crystal, space group, case, theory, remark, result, experiment
ordered Hf0.5Zr0.5O2, #115, (001)-plane biaxial strain: +1.6%, HSE06+D3(BJ), -, theoretical bandgap energy 5.68 eV, -
VSSe, -, sheet, PBE, -, maximum local spin moment 0.947 Bohr magnetons, -
α-quartz SiO2, -, +1% strain applied along the [1-100] axis, non-SCC DFTB (tight binding), -, lowest optical phonon frequency at Γ (imaginary shown as negative) 106.8 1/cm, -
Te2SiO6, #14, -, MACE-MPA-0 (machine-learned potential), -, bulk modulus 39 GPa, -
WHfS4, #156, -, PET-OMat-S (machine-learned potential), doubtful: it includes the strain energy of another functional's geometry, formation enthalpy -0.97 eV/atom, -
La2AuGe3Si3, Amm2, -, SCAN, -, average DOS within approximately ±0.2 eV of the Fermi level 0.246 states/eV per atom, -
CoAgCu3, #44, -, MACE-MPA-0 (machine-learned potential), -, bulk modulus 127 GPa, -
Ba3Si6N2O12, P-3, +1% uniaxial strain along [1-100], PBEsol, -, volume per atom 13.7 Å^3/atom, -
HgS, #186, -, PBE, -, formation enthalpy -0.14 eV/atom, "HgS (cinnabar (red), P3121): formation enthalpy -13.9 kcal/mol"
In2GaSb3, P3m1, -, PET-OMat-S+D3(BJ) (machine-learned potential), -, C44 17.62 GPa; ν_VRH 0.308; Vickers hardness HV from an empirical formula 2.938 GPa; polycrystalline longitudinal sound velocity 3.545 km s⁻¹; polycrystalline transverse sound velocity 1.868 km s⁻¹; Debye temperature derived from elastic moduli 193.9 K, -
ordered Sn0.125Si0.875, #215, (001)-plane biaxial strain: +1%, revPBE, -, volume per atom 22.7 Å^3/atom, -
NaIn2, #139, -, PBEsol, -, volume per atom 25.5 Å^3/atom, -
RuZrN2, #187, -, PBEsol, -, average DOS within approximately ±0.2 eV of the Fermi level 0.683 states/eV per atom; Fermi velocity averaged over the Fermi surface 2.779 10⁵ m/s, -
rhombohedral Sb, #166, -, PET-MAD-S 1.6 (machine-learned potential), without LO-TO splitting, top zone-centre optical mode 160 1/cm, "highest zone-centre phonon 150.1 cm⁻¹ (rhombohedral beta-antimony, Raman microscopy)"
GaAl3P2As2, P3m1, -, PBEsol, -, volume per atom 21.6 Å^3/atom, -
InGaNSb, #156, with the lattice vectors of InAlNSb, r2SCAN, -, average DOS within approximately ±0.2 eV of the Fermi level 0.172 states/eV per atom, -
Sr2RuSnO6, #123, -, MACE-MPA-0 (machine-learned potential), -, lowest optical phonon frequency at Γ (imaginary shown as negative) -160.2 1/cm, -
rock-salt ScN, -, -, PET-OMAD-S (machine-learned potential), -, polycrystalline longitudinal sound velocity 9.687 km s⁻¹; polycrystalline transverse sound velocity 6.107 km s⁻¹; Debye temperature derived from elastic moduli 896.1 K, Debye temperature 721 K
MoSe2, -, "sheet, with the lattice vectors of MoS2", HSE06@PBE, -, theoretical direct band gap 2.589 eV, -
MnFeCo2, P4mm, -, PBEsol, doubtful, length of lattice vector a 2.427 Å; lattice parameter c 6.958 Å; crystallographic density Dx 9.265 g/cm³; mean nearest-neighbor separation 2.427 Å; smallest first-neighbour distance of cobalt 2.427 Å; maximum first-shell bond length around cobalt 2.460 Å, -
Sr2HfSnO6, #87, (001)-plane biaxial strain: -0.5%, vdW-DF, -, theoretical direct band gap 4.367 eV, -
SbNbC2, #186, -, PBE+D3(BJ), -, volume per atom 17.6 Å^3/atom, -
V2SiN, #123, -, PET-OMat-S (machine-learned potential), not the ground state, volume per atom 11.8 Å^3/atom, -
CuTaS3, Pnma, +0.5% biaxial strain in the (001) plane, r2SCAN, -, maximum first-shell bond length around sulfur 2.749 Å; out-of-plane strain ε⊥ for the (001) orientation -0.574 %, -